First-principles data

- Ag2Cu3 [C2/m, monoclinic]: MACE-MPA-0 (machine-learned potential) (remark: without LO-TO splitting) highest optical phonon frequency at Γ 179 cm-1
- BaNbAuAs2 [I-4m2, tetragonal]: r²SCAN formation energy from the elements -0.71 eV per atom
- GeSi7 [Cm], -2.4% biaxial strain in the (001) plane, other dimensions held: HSE06 mean nearest-neighbor separation 2.317 angstrom, minimum first-shell distance around Si 2.308 angstrom, distance from Si to its farthest first-shell neighbor 2.367 angstrom
- YZr2Al6 [P6/mmm, hexagonal]: HSE06 theoretical Eg 0.00 eV
- Rh3Ag2Sb [P-3m1, trigonal], -2.4% biaxial strain in the (0001) plane: optB86b-vdW average DOS within approximately ±0.2 eV of the Fermi level 0.845 states/eV per atom
- K5AuO2S [P4/mmm]: PBEsol lowest optical phonon frequency at Γ (imaginary shown as negative) 48.94 cm-1
- RuIn3 [P42/mnm], +2.4% uniaxial strain along [110]: r²SCAN volume 22.7 Å³/atom
- MnP-type platinum monogermanide [Pnma, orthorhombic], +3% biaxial strain in the (001) plane, other dimensions held: PET-OMat-S (machine-learned potential) lowest optical phonon frequency at Γ (imaginary shown as negative) -26.74 cm-1
- Ta2Mo [Fmmm, orthorhombic]: r²SCAN average DOS within approximately ±0.2 eV of the Fermi level 0.875 states/eV per atom, average band velocity magnitude at EF 5.918 10⁵ m/s, intraband plasma frequency ωp (isotropic average) 7.699 eV, ρ0λ averaged over transport directions 5.964 10⁻¹⁶ Ω m²
- Mg2HfTiN4 [P2/m, monoclinic]: rSCAN hole effective mass mh* harmonically averaged over directions 0.449 m₀
- delta-tungsten mononitride [P-6m2, hexagonal]: HSE12s average DOS within approximately ±0.4 eV of the Fermi level 0.451 states/eV per atom
- fluorite thorium oxide, -0.75% uniaxial strain along [111]: MS0 energy relative to the unstrained structure 0.587 meV/atom, applied uniaxial stress (σ > 0 for tension) -1.561 GPa
- WMo2STe3Se2 [Cm, monoclinic], -1.5% biaxial strain in the (001) plane: r2SCAN+rVV10 energy relative to the unstrained structure 6.280 meV/atom, direction-averaged in-plane stress σip (positive for tension) -2.937 GPa
- Al2B3As3Sb2 [Imm2, orthorhombic], at 16 GPa: r²SCAN (remark: doubtful: the k-mesh, or the interpolation on it, may be too coarse) average DOS within approximately ±0.2 eV of the Fermi level 0.172 states/eV per atom
- Pb5SnSe6 [P-3m1]: GFN1-xTB (tight binding) volume 25.3 Å³/atom
- Ta3AlC2 MAX phase, +1% uniaxial strain along [0001]: PBEsol volume 13.1 Å³/atom; vs experiment: unstrained Ta3AlC2 (P63/mmc): volume 13.32 Å³/atom (293 K, diffraction)
- KBaHgAs [F-43m, cubic]: PBEsol (remark: without LO-TO splitting) highest optical phonon frequency at Γ 130 cm-1
- trimanganese silicide [Pm-3m, cubic], on the lattice of Mn3Ge: PBEsol lowest optical phonon frequency at Γ (imaginary shown as negative) 217.5 cm-1
- Hf3Rh6Zn2Ga [Immm], at 5 GPa: r²SCAN volume 14.8 Å³/atom
- Ba2IrCu [R3m, rhombohedral], at 1 GPa: PET-OMAD-S (machine-learned potential) lowest optical phonon frequency at Γ (imaginary shown as negative) 73.68 cm-1
- BaNi2Si2 [C2/m, monoclinic]: r²SCAN dimensionless electron–phonon coupling λel-ph 0.260, electron mean free path at 300 K 8.242 nm
- FeCo2Ni5 [P2/m, monoclinic]: HSE06 theoretical Eg 0.00 eV
- BaAl2AgSi [I4mm]: r2SCAN+SOC formation energy from the elements -0.34 eV per atom
- Zr2VAlN2 [Imm2, orthorhombic], on the lattice of Ti2VAlN2: r²SCAN (remark: doubtful: the average over energy may be far from the value at the Fermi level itself, and can even change the other way) average DOS within approximately ±0.2 eV of the Fermi level 0.560 states/eV per atom
- Ti2TaSn [Ama2, orthorhombic]: r²SCAN formation energy from the elements -0.23 eV per atom
- LaYCo2 [Amm2, orthorhombic]: r²SCAN volume 22.1 Å³/atom
- zinc-blende gallium(III) nitride, +2.4% biaxial strain in the (110) plane: LDA volume 11.6 Å³/atom; vs experiment: unstrained GaN (P63mc): volume 11.52 Å³/atom (diffraction)
- Ba3Au2Cd2As4 [P-3m1, trigonal]: PBEsol lowest optical phonon frequency at Γ (imaginary shown as negative) 31.78 cm-1
- Ga2Se3S2 [Cm]: HSE06+D3(BJ) formation energy from the elements -0.45 eV per atom
- Ir5Al3 [Cmmm, orthorhombic]: PBEsol volume 13.8 Å³/atom
- Mg2Cd3S4Se [R3m, rhombohedral], +1.5% biaxial strain in the (10-10) plane, other dimensions held: PBEsol (remark: without LO-TO splitting) highest optical phonon frequency at Γ 354 cm-1
- KClF2 [P63/mmc, hexagonal]: mBJ electron effective mass m* 2.89 m₀